Simulation summary

Formula	Space group	Case	Theory	Remark	Result	measured
Ge$_{2}$AsTe$_{3}$	Immm	-	r2SCAN+rVV10	-	V/N 25.6 Å3/atom	-
RbNi12Cu3Zn7Te2	P4/mmm	-	r²SCAN	-	ΔE$_{f}$ -0.22 eV atom⁻¹	-
Mg$_{3}$Mo$_{2}$O$_{9}$	Pnma	-	r²SCAN	-	elastic shear modulus 36 GPa; tensile modulus 88 GPa	-
Si4O5(BO3)2	P1	-	r2SCAN+rVV10	-	exfoliation energy normalised by in-plane area 13.6 meV Å⁻²	-
Zr$_{5}$AgIn$_{3}$(10-10) slab	P6$_{3}$/mcm	-	r²SCAN	-	surface energy γ 1.43 J m-2	-
Ag$_{7}$Mo$_{4}$O$_{16}$	R-3m	-	r²SCAN	-	mass density 5.88 g/cc; energy relative to competing phases 25 meV per atom; cohesive energy (E$_{coh}$) 4.58 eV atom⁻¹; density of states at the Fermi level 0.30 per eV per atom	-
ReOs	Pmma	-	r²SCAN	-	V/N 14.3 Å3/atom	-
NiSi$_{3}$P$_{4}$	I-42m	-	r²SCAN	-	V/N 17.3 Å3/atom	volume = 17.22 Å³/atom (diffraction)
Ta$_{4}$Ir$_{5}$Ga	P2/m	-	r²SCAN	-	elastic shear modulus 93 GPa; tensile modulus 250 GPa	-
Ga$_{4}$AsPS$_{3}$	Pca2$_{1}$	germanium incorporated on the arsenic sublattice	r2SCAN+rVV10, against HSE06's band edges	-	dopant acceptor level above the VBM 0.61 eV; deepest defect level measured from the nearest band edge 0.61 eV	-
Sc$_{5}$Hf$_{2}$Ta$_{3}$Os$_{10}$(1 1 6) slab	I4/mmm	-	PBEsol	-	electron work function 4.15 eV	-
Pd$_{19}$Tl$_{5}$	P4/mmm	-	r²SCAN	-	net magnetization 0.00 μB per atom	-
Ra$_{2}$CdO$_{3}$(0 0 1) slab	Immm	-	r2SCAN+rVV10	about 0.7 eV more on a face of like energy; the crystal distorts in a learned potential	ionisation potential from a semi-local functional 2.77 eV; EA (semi-local DFT) 1.91 eV	-
MnCo$_{2}$	I4/mmm	-	r²SCAN	-	calculated E$_{gap}$ 0.00 eV	-
Pb$_{4}$O$_{3}$I$_{2}$	Pbam	-	r2SCAN+rVV10	-	mass density 7.66 g/cc; energy relative to competing phases 41 meV per atom; cohesive energy (E$_{coh}$) 3.75 eV atom⁻¹	-
NiPd$_{3}$Si$_{4}$(0 1 1) slab	Pm	no spin	r²SCAN	-	surface energy γ 1.29 J m-2	-
FeNi$_{6}$Al	P4/mmm	-	r²SCAN	-	calculated E$_{gap}$ 0.00 eV	-
GdIn$_{17}$As$_{6}$TeSe$_{35}$	P1	-	r2SCAN+rVV10	-	elastic shear modulus 10 GPa; tensile modulus 26 GPa	-
Hf9Al8B12	P-3m1	-	r²SCAN	-	V/N 12.9 Å3/atom	-
Zr$_{3}$TaMo$_{4}$C$_{8}$	P6$_{3}$/mmc	hydrogen interstitial	r²SCAN	-	E$_{bind}$ (single H interstitial) -1.84 eV; relaxation volume of one H interstitial 2.5 Å^3; net cell magnetic moment change ΔM for one added H atom 0.00 μB	-
Sr$_{3}$AsN	Pnma	-	HSE06	-	calculated E$_{gap}$ 1.56 eV	-
molybdenum disilicide(1 0 2) slab	Pnma	-	r²SCAN	-	surface energy γ 2.13 J m-2	-
Zr2Au2N	P-3m1	-	r²SCAN	-	V/N 17.0 Å3/atom	-
NaHS4	P-1	-	r2SCAN+rVV10	-	net magnetization 0.00 μB per atom	-
zincblende calcium telluride	-	no spin	r2SCAN+rVV10	-	ΔE$_{f}$ -1.60 eV atom⁻¹	CaTe (NaCl type, Fm-3m): formation enthalpy = -65 kcal/mol (298 K)
TiRu3O8	Immm	-	r²SCAN	the magnetic order is undecided	net magnetization 0.00 μB per atom	-
La2MoO6	C2/c	-	r2SCAN+U	-	total (electronic + ionic) dielectric constant 18.9	-
Ni16AlSi7O32	Cm	-	r2SCAN+U	the magnetic order is undecided	net magnetization 0.02 μB per atom	-
C-type aluminum metaphosphate	-	-	r²SCAN	-	mass density 2.94 g/cc; energy relative to competing phases -89 meV per atom; cohesive energy (E$_{coh}$) 5.57 eV atom⁻¹	density = 2.9 g/cm³ (monoclinic, single crystal, direct density measurement)
BaTeI	Immm	antimony incorporated on the tellurium sublattice	the study of a defect (r2SCAN+rVV10, against HSE06's band edges, with one trapped carrier's self-interaction removed)	-	energy of formation of the defect with the Fermi energy at the gap centre, in the growth limit that favours it 1.94 eV	-
IrSbI(0001) slab	P-3m1	-	r2SCAN+rVV10	-	ionization energy 5.14 eV	-
Nb$_{3}$Ni$_{2}$Si(1 2 1) slab	Imma	no spin	r²SCAN	-	surface energy γ 2.46 J m-2	-